DFT results

Co on the Ni site (Co$_{Ni}$) (site 2 of 3) in PtNi$_{3}$Si$_{4}$ [P4mm] (8.33% Co) was studied in WC, where its average DOS within approximately ±0.4 eV of the Fermi level equals 0.251 states/eV per atom. The (110) surface of TiVC2 [P4/mmm] (10.5 Å film) was studied in r2SCAN, where its surface energy γ equals 1.45 J/m². The (010) face of ZrHfO$_{4}$ [Pmmn] (5.3 Å film) was studied in PBE, where its calculated minimum vertical band gap equals 2.525 eV. As measured, MgO (Fm-3m) has a shear modulus of 129 GPa, a Young's modulus of 320 GPa (cubic), a C11 of 289.2 GPa (single crystal, 298 K), a C12 of 95.4 GPa (single crystal, 298 K), a C44 of 155.8 GPa (single crystal, 300 K) and a Poisson's ratio of 0.18 (295 K, Voigt-Reuss-Hill average of measured elastic constants). Within PBE+D3, magnesium oxide (MgO) is found to have a Hill shear modulus of 128.3 GPa, a Young's modulus E in the Hill approximation of 300.5 GPa, an elastic modulus C$_{11}$ of 287.2 GPa, an elastic modulus C$_{12}$ of 84.43 GPa, an elastic modulus C$_{44}$ of 150.3 GPa and a VRH Poisson's ratio of 0.171.